Calculated properties

formula	space group	method	volume [Å³/atom]	expt.
ZnCu₄Pt₃	Immm	r2SCAN	13.2	-
Rh₈Nb	I4/mmm	r²SCAN+rVV10	14.0	-
V5SiB2	I4/mcm	r2SCAN	11.1	volume 11.38 Å³/atom (diffraction)
LaNi2GeSb	P4/nmm	r²SCAN+rVV10	18.5	-
Ga₂Cu₃Ca	Cmmm	r2SCAN	15.8	-
Hf₃Rb₄S₁₄	C2/c	r²SCAN+rVV10	26.1	volume 26.11 Å³/atom (153 K, diffraction)
potassium metaarsenate	P1̄	r2SCAN	17.6	KAsO3 (P21/c): volume 17.39 Å³/atom (300 K, diffraction)
NaInGe2O6	C2/c	r²SCAN+rVV10	12.4	volume 12.54 Å³/atom (293 K, diffraction)
CuInTeS	I212121	r²SCAN+rVV10	25.1	-
Sm2Ho3Si4	P21/c	r2SCAN	23.4	-
Ni₄CoH	R3̄m	r2SCAN	9.1	-
ZnHf₂Sb₃	P4̄m2	r2SCAN	22.1	-
Ga₂InN₃	Cmc2₁	r2SCAN	12.6	-
ReWTi	P4mm	r2SCAN	15.3	-
Rh₂CaSi₂	I4/mmm	r2SCAN	16.6	-
Cd₃Te₂S	Cc	HSE06	31.7	-